Calculations on BiAsPI (#156) with PBE+D3 yield a mean atomic volume of 27.6 A^3/atom.
With DFT (PBEsol), we obtain for Si₄CSn₃ (#6) (+2.4% axial strain in the [100] direction) a mean atomic volume of 21.8 A^3/atom.
Calculations on ZrTiSi₂ (#31) (-3% axial strain in the [100] direction) with DFT (PBE) yield a maximum distance from Ti to its first-shell neighbors of 2.815 Å and an average lateral strain of 0.944 %.
With MACE-MPA-0 (machine-learned potential), we obtain for Ge3C (P63mc) a mean atomic volume of 16.9 A^3/atom.
Calculations on a free-standing 2D crystal of Hf₂SSe₃ (in-plane εxx = εyy = +3%) with SCAN yield a computed band-gap energy of 1.33 eV.
With PET-OMAD-S (machine-learned potential), we obtain for wurtzite AlN (using the GaN cell parameters) an elastic constant C44 of 101.3 GPa, a Poisson's ratio (Hill) of 0.183, a speed of sound (longitudinal, polycrystalline) of 9.858 km s⁻¹, a transverse elastic wave velocity in the polycrystal of 6.138 km s⁻¹ and a θD from the mean sound velocity of 895.2 K. When unstrained AlN (P63mc) is measured, the C44 is 118 GPa, the Poisson's ratio is 0.25 (ceramic, 298 K) and the longitudinal speed of sound is 10500 m/s (ceramic). When unstrained AlN (wurtzite, P63mc) is measured, the transverse speed of sound is 6333 m/s and the Debye temperature is 680 °C.
With DFT (PBE), we obtain for V₄GeS₈ (#216) a lattice constant a of 9.706 Å, a ρ of 3.871 g cm⁻³ and an avg. NN distance rNN of 2.292 Å. In experiments on it, a = 9.657 Å (cubic lacunar spinel, 300 K, synchrotron powder XRD) and the density is 3.932 g/cm³ (cubic, calculated from X-ray cell).
With PET-OMat-S+D3(BJ) (machine-learned potential), we obtain for beta-Si₃N₄ (biaxially strained by -1% in the (0001) plane) a mean atomic volume of 10.3 A^3/atom. Experimentally, unstrained Si3N4 (P63/m) has a volume of 10.42 Å³/atom (diffraction).
Calculations on Ga₇AlP₂As₆ (#146) with GFN1-xTB (tight binding) (remark: without LO-TO splitting) yield an ω_max(Γ) of 388 cm⁻¹.
With r2SCAN meta-GGA, we obtain for Hf₂ZrRuN₄ (#47) (biaxially strained by +1.6% in the (001) plane) a lattice constant a of 3.263 Å, a lattice parameter b of 4.608 Å, a c lattice constant of 6.118 Å, a ρ of 10.93 g cm⁻³, an avg. NN distance rNN of 2.223 Å and a minimum first-shell distance around Zr of 2.254 Å.
Calculations on Mn2FeGaO5 (P63/mmc) with PBE+U yield a total magnetic moment per atom of 0.00 μB/atom.
With HSE06 hybrid DFT, we obtain for GaAlNP (#156) (biaxially strained by -0.8% in the (0001) plane) a computed band-gap energy of 0.00 eV.
With PBE+D3(BJ), we obtain for Mg4ZnO5 (I4/m) a mean atomic volume of 9.7 A^3/atom.
Calculations on GaAl₂P₃ (#156) (biaxially strained by -1% in the (112̄0) plane) with DFT (PBEsol) yield a reciprocal of the direction-averaged inverse hole effective mass of 0.293 m0, an energy relative to the unstrained structure of 2.358 meV per atom and a mean in-plane stress σ∥ (positive = tensile) of -1.802 GPa.
With DFT (PBE), we obtain for In₃PAs₂ (#44) a formation energy of -0.25 eV atom⁻¹.
Calculations on HgZn₂S₃ (#156) (biaxially strained by +1% in the (0001) plane) with HSE06@PBE yield a computed band-gap energy of 1.36 eV.
Calculations on PbSiAs2 (R3m) with vdW-DF-C09 yield a near-Fermi-level density of states (DOS, window half-width ≈ 0.2 eV) of 0.152 states/eV per atom and an average vF of 3.739 10⁵ m/s.
With r2SCAN meta-GGA, we obtain for AlBSb2 (R3m) a near-Fermi-level density of states (DOS, window half-width ≈ 0.2 eV) of 0.020 states/eV per atom.
Calculations on Sc₂O₂Te (#139) with rSCAN yield a mean atomic volume of 16.2 A^3/atom.
Calculations on MgZnO₂ (#160) (biaxially strained by -0.8% in the (0001) plane) with DFT (PBE) yield a strain component in the direction normal to (0001) of 0.547 %.
Calculations on sphalerite ZnSe with PBE+D3(BJ) yield a mean atomic volume of 22.6 A^3/atom. Experiment gives ZnSe (F-43m) a volume of 22.55 Å³/atom (diffraction).
With r2SCAN meta-GGA, we obtain for WCrO6 (P4/mmm) a formation energy of -1.68 eV atom⁻¹.
Calculations on MgZn₃Se₄ (#6) with mBJ yield an electron effective mass of 0.21 m0.
With DFT (PBEsol), we obtain for BaSrZr₂O₆ (#123) (using the BaSrTi₂O₆ cell parameters) an electron effective mass of 0.43 m0.
Calculations on eskolaite (Cr₂O₃) (biaxially strained by -1% in the (0001) plane) with rigid-ion Morse (force field) yield an energy relative to the unstrained structure of 2.521 meV per atom and a mean in-plane stress σ∥ (positive = tensile) of -4.147 GPa.
With PBE0@PBE, we obtain for a free-standing 2D crystal of SnO₂ a computed direct gap Eg,dir of 5.622 eV.
Calculations on Pt₂Al₃ (#164) (16 GPa) with r2SCAN meta-GGA yield a mean atomic volume of 14.7 A^3/atom.
With MACE-MPA-0 (machine-learned potential), we obtain for VSi₂ (#139) a mean atomic volume of 12.7 A^3/atom. Experimentally, VSi2 (P6422) has a volume of 12.82 Å³/atom (diffraction).
Calculations on a free-standing 2D crystal of Ge₂SSe (in-plane εxx = εyy = +2%) with r2SCAN meta-GGA (remark: doubtful: it relaxed to a cell whose proportions differ from the given one's by over 8%) yield an ionisation energy of 5.33 eV.
With r2SCAN meta-GGA, we obtain for Mg2ScTaO6 (P4/mmm) a formation energy of -2.72 eV atom⁻¹.
With r2SCAN meta-GGA, we obtain for Sn₃S₂Se (#164) (using the Pb₃S₂Se cell parameters) a lowest Γ-point phonon frequency excluding acoustic modes (imaginary reported as negative) of -104.3 cm⁻¹.
Calculations on AlBP2 (P-3m1) (at 8 GPa) with PBE+D3(BJ) yield a volumetric strain of -11.83 %.